| crystal | symmetry | system | measured | functional | result |
|---|---|---|---|---|---|
| orthorhombic potassium tin arsenide (K$_2$SnAs$_2$) | Ibam | uniaxially strained by +1.6% along [010] | - | HSE06 | a 7.236 Å; lattice parameter b 13.69 Å; c lattice constant 6.949 Å; density ρ 3.346 g/cc; avg. NN distance r$_{NN}$ 2.947 Å; distance from potassium to the closest atom in its first coordination shell 3.421 Å |
| orthorhombic Ta-Nb-Ru-Co compound TaNbRu$_2$Co$_4$ | Pmm2 | - | - | r2SCAN | a 3.705 Å; lattice parameter b 3.705 Å; c lattice constant 7.405 Å; density ρ 11.63 g/cc; avg. NN distance r$_{NN}$ 2.579 Å |
| tetragonal lanthanum nickel nitride (La$_3$Ni$_2$N$_6$) | I4/mmm | P = 1.5 GPa | - | r2SCAN | a 3.800 Å; c lattice constant 20.11 Å; density ρ 7.068 g/cc; avg. NN distance r$_{NN}$ 2.058 Å; distance from lanthanum to the closest atom in its first coordination shell 2.450 Å; longest center-to-vertex distance in the La coordination polyhedron 2.706 Å |
| tetragonal Zn$_4$O$_3$S | I$\bar{4}$2m | uniaxially strained by -1.6% along [110] | - | HSE06 | a 4.774 Å; c lattice constant 9.558 Å; density ρ 5.208 g/cc; avg. NN distance r$_{NN}$ 2.033 Å; distance from oxygen to the closest atom in its first coordination shell 1.992 Å; longest center-to-vertex distance in the O coordination polyhedron 2.019 Å |
| tetragonal Sr-Mg-Ag-Ga compound Sr$_2$MgAg$_4$Ga$_3$ | P$\bar{4}$m2 | - | - | r2SCAN | a 4.468 Å; c lattice constant 11.22 Å; density ρ 6.229 g/cc; avg. NN distance r$_{NN}$ 2.806 Å |
| CsRbNbCl4Br2 | I-4m2 | -3% uniaxial strain along [001] | - | r2SCAN | a 7.448 Å; c lattice constant 10.06 Å; density ρ 3.648 g/cc; avg. NN distance r$_{NN}$ 2.726 Å; distance from cesium to the closest atom in its first coordination shell 3.647 Å; longest center-to-vertex distance in the Cs coordination polyhedron 3.725 Å |
| tetragonal Rh-Ir-Al compound Rh$_3$IrAl$_4$ | P4/mmm | ε$_{biax}$ = +2% in the (110) plane | - | r2SCAN | a 2.988 Å; c lattice constant 12.18 Å; density ρ 9.305 g/cc; avg. NN distance r$_{NN}$ 2.571 Å; distance from aluminum to the closest atom in its first coordination shell 2.568 Å; longest center-to-vertex distance in the Al coordination polyhedron 2.645 Å |
| hexagonal zirconium manganese germanide (ZrMn$_6$Ge$_6$) | P6/mmm | 120-degree spin ordering | ZrMn6Ge6 (P6/mmm): a = 5.155, c = 8.126 Å (powder, X-ray diffraction) | PBEsol | a 5.030 Å; c lattice constant 7.980 Å; density ρ 8.134 g/cc; avg. NN distance r$_{NN}$ 2.495 Å |
| hexagonal vanadium manganese gallium carbide (VMnGaC) | P6$_3$mc | - | - | PBEsol | a 2.895 Å; c lattice constant 12.36 Å; density ρ 6.946 g/cc; avg. NN distance r$_{NN}$ 2.119 Å |
| monoclinic molybdenum oxydibromide | C2/m | - | - | r2SCAN+rVV10 | a 13.85 Å; lattice parameter b 3.766 Å; c lattice constant 6.821 Å; density ρ 5.263 g/cc; avg. NN distance r$_{NN}$ 2.234 Å; conventional-cell β 105.4 ° |
| triclinic C$_2$F$_6$Hg$_2$O$_6$S$_2$ | P$\bar{1}$ | P = 6 GPa | - | r2SCAN+D3(BJ) | a 4.693 Å; lattice parameter b 5.188 Å; c lattice constant 8.888 Å; density ρ 5.441 g/cc; avg. NN distance r$_{NN}$ 1.478 Å; distance from fluorine to the closest atom in its first coordination shell 1.320 Å |
| orthorhombic hafnium titanium copper silicide (HfTi$_2$Cu$_4$Si$_4$) | Imm2 | ε$_{biax}$ = +0.5% in the (010) plane | - | r2SCAN | a 3.851 Å; lattice parameter b 6.254 Å; c lattice constant 12.76 Å; density ρ 6.924 g/cc; avg. NN distance r$_{NN}$ 2.423 Å; distance from copper to the closest atom in its first coordination shell 2.274 Å |
| hexagonal Ti-Ga-Sn compound Ti$_4$GaSn | P$\bar{6}$m2 | ε$_{biax}$ = +1% in the (0001) plane | - | r2SCAN | a 4.672 Å; c lattice constant 5.529 Å; density ρ 6.036 g/cc; avg. NN distance r$_{NN}$ 2.707 Å; distance from tin to the closest atom in its first coordination shell 2.697 Å; longest center-to-vertex distance in the Sn coordination polyhedron 3.040 Å |
| cubic Cs$_3$SbBr$_6$ | Fm$\bar{3}$m | - | - | r2SCAN | a 12.31 Å; density ρ 3.556 g/cc; avg. NN distance r$_{NN}$ 3.164 Å |
| orthorhombic SnSi$_4$C | Imm2 | ε$_{biax}$ = -1.2% in the (001) plane | - | r2SCAN | a 3.622 Å; lattice parameter b 3.733 Å; c lattice constant 16.21 Å; density ρ 3.683 g/cc; avg. NN distance r$_{NN}$ 2.207 Å; distance from silicon to the closest atom in its first coordination shell 2.045 Å |
| orthorhombic yttrium boride (YB) | Cmcm | - | - | r2SCAN | a 3.561 Å; lattice parameter b 12.98 Å; c lattice constant 3.195 Å; density ρ 4.484 g/cc; avg. NN distance r$_{NN}$ 2.159 Å |
| triclinic C$_{12}$H$_{10}$Cl$_2$ZnN$_2$O$_4$ | P$\bar{1}$ | uniaxially strained by +1.5% along [100] | - | HSE06+D3 | a 3.659 Å; lattice parameter b 6.564 Å; c lattice constant 13.97 Å; density ρ 1.937 g/cc; avg. NN distance r$_{NN}$ 1.254 Å; distance from oxygen to the closest atom in its first coordination shell 1.015 Å |
| C14H10Br2 | P21/c | at 1.5 GPa | - | HSE06+D3 | a 5.429 Å; lattice parameter b 16.25 Å; c lattice constant 6.947 Å; density ρ 2.083 g/cc; avg. NN distance r$_{NN}$ 1.187 Å; distance from bromine to the closest atom in its first coordination shell 1.898 Å |
| monoclinic PbTiGeO$_5$ | C2/c | P = 4 GPa | - | r2SCAN | a 6.772 Å; lattice parameter b 9.073 Å; c lattice constant 7.176 Å; density ρ 6.685 g/cc; avg. NN distance r$_{NN}$ 1.867 Å; longest center-to-vertex distance in the O coordination polyhedron 1.996 Å |
| zinc-blende indium antimonide | F$\bar{4}$3m | - | a = 6.48 Å (cubic), density 5.76 g/cm³ (single crystal) | r2SCAN | a 6.559 Å; density ρ 5.570 g/cc; avg. NN distance r$_{NN}$ 2.840 Å |
| orthorhombic La-Ni-Au compound La$_2$Ni$_2$Au | Cmmm | ε$_{biax}$ = -1.6% in the (001) plane | - | r2SCAN | a 3.905 Å; lattice parameter b 13.72 Å; c lattice constant 3.933 Å; density ρ 9.328 g/cc; avg. NN distance r$_{NN}$ 2.681 Å; distance from gold to the closest atom in its first coordination shell 2.716 Å |
| monoclinic Ag$_6$Ge$_2$O$_7$ | P2$_1$ | uniaxially strained by -2% along [001] | Ag6Ge2O7 (P21): a = 5.371, b = 9.983, c = 16.225 Å (crystal structure determination, on the paper's own axes) | HSE06 | a 5.521 Å; lattice parameter b 10.09 Å; c lattice constant 16.18 Å; density ρ 6.666 g/cc; avg. NN distance r$_{NN}$ 1.934 Å; distance from germanium to the closest atom in its first coordination shell 1.734 Å |
| monoclinic barium holmium nickel oxide (BaHo$_2$Ni$_2$O$_7$) | C2/m | - | - | PBE+U | a 5.548 Å; lattice parameter b 19.62 Å; c lattice constant 5.455 Å; conventional-cell β 90.30 ° |
| hexagonal Ni$_3$Sn | - | P = 2 GPa | Ni3Sn (hexagonal Ni3Sn, P63/mmc) at ambient pressure: a = 5.296 Å (powder XRD) | r2SCAN | a 5.231 Å; c lattice constant 4.197 Å; density ρ 9.843 g/cc; avg. NN distance r$_{NN}$ 2.533 Å; distance from tin to the closest atom in its first coordination shell 2.616 Å; longest center-to-vertex distance in the Sn coordination polyhedron 2.623 Å |